Computed values

According to GGA-PBEsol, fluorine substituting for nitrogen (F_N) (site 4 of 4) in TaNb5N6 [Pmm2] (substitution level 1/12) has a cell parameter a of 2.932 Å, a unit-cell edge length b of 8.653 Å, a c of 5.078 Å, a doped-site bond distance d_avg, averaged over the 6 nearest neighbours of 2.288 Å and a relative change in volume per atom of 1.233 %. According to GGA-PBE, Al substituting for Fe (site 1 of 4) in NiFe [P4mm] (25% Al) has a cell parameter a of 2.564 Å, a c of 14.01 Å, a doped-site bond distance d_avg, averaged over the 12 nearest neighbours of 2.544 Å and a relative change in volume per atom of 1.803 %. According to GGA-PBE, gallium substituting for arsenic (Ga_As) in modderite (CoAs) (substitution level 1/16) has a cell parameter a of 5.264 Å, a unit-cell edge length b of 3.489 Å, a c of 5.841 Å, a doped-site bond distance d_avg, averaged over the 6 nearest neighbours of 2.475 Å and a relative change in volume per atom of -0.436 %. According to GGA-PBEsol, lutetium substituting for tantalum (Lu_Ta) in TaSi4C5 [P3m1] (substitution level 1/4) has a cell parameter a of 3.146 Å, a c of 13.12 Å, a doped-site bond distance d_avg, averaged over the 4 nearest neighbours of 2.182 Å and a relative change in volume per atom of 1.149 %. According to GGA-PBEsol, Ir2PtPdSi4 [Pm] has a cell parameter a of 5.438 Å, a unit-cell edge length b of 3.520 Å, a c of 6.033 Å, a density ρ of 11.48 g/cc, an average nearest-neighbor distance ⟨dNN⟩ of 2.408 Å and a mean bond length at the Pd site for 10-fold coordination of 2.664 Å. At the GGA-PBEsol level, Li2O [Fm-3m] shows a cell parameter a of 4.586 Å, a density ρ of 2.058 g/cc, an average nearest-neighbor distance ⟨dNN⟩ of 1.986 Å and a mean bond length at the Li site for 4-fold coordination of 1.986 Å. In experiments on it, a = 4.612 Å (diffraction) and the density is 2.013 g/cm³ (given as specific gravity). According to GGA-PBE, Bi substituting for Te in MgTe [Cmc21] (under +1.5% of biaxial strain in the (10-10) plane, 1 in 16) has a cell parameter a of 4.676 Å, a unit-cell edge length b of 7.847 Å, a c of 7.611 Å, a doped-site bond distance d_avg, averaged over the 4 nearest neighbours of 2.910 Å and a relative change in volume per atom of -0.230 %. According to PBE+D3(BJ), TaW2MoSe8 [Pmm2] has a cell parameter a of 3.318 Å, a unit-cell edge length b of 12.66 Å and a c of 5.752 Å.